LDA predicts that AlBNP [P3m1] has a volume per atom of 11.2 Å^3/atom.
PET-OMAD-S (machine-learned potential) predicts that CuZr [Cm] (+2% biaxial strain in the (010) plane) has a volume per atom of 17.2 Å^3/atom.
rev-vdW-DF2 gives Al2B2N3As [P-6m2] a volume per atom of 13.7 Å^3/atom.
r2SCAN predicts that Pd6GeSi2 [No. 189] (uniaxial strain ε = +1.5% along [11-20]) has a volume per atom of 14.5 Å^3/atom.
PET-OMat-S (machine-learned potential) gives SnWO5 [No. 6] (+0.75% (010) biaxial strain) a volume per atom of 14.4 Å^3/atom.
LDA predicts that GaAlN2 [No. 156] has a volume per atom of 10.9 Å^3/atom.
PET-OMAD-S+D3(BJ) (machine-learned potential) predicts that In4SbAs2P [P-42m] has a volume per atom of 28.1 Å^3/atom.
r²SCAN+rVV10 predicts that titanium orthosilicate [No. 5] has a volume per atom of 16.4 Å^3/atom.
MACE-MPA-0 (machine-learned potential) gives hcp elemental iron [No. 194] a volume per atom of 10.1 Å^3/atom. Experiment gives Fe (Im-3m) a volume of 11.77 Å³/atom (300 K, diffraction).
CHGNet 0.3.0 (machine-learned potential) predicts that HfWO5 [No. 107] has a volume per atom of 19.5 Å^3/atom.
r2SCAN gives ditantalum pentoxide [No. 8] a volume per atom of 12.9 Å^3/atom. Experimentally, Ta2O5 (Pmmm) has a volume of 12.73 Å³/atom (diffraction).
PBEsol predicts that yttrium monoaluminate [No. 167] has a volume per atom of 10.0 Å^3/atom. When YAlO3 (P63/mmc) is measured, the volume is 12.34 Å³/atom (diffraction).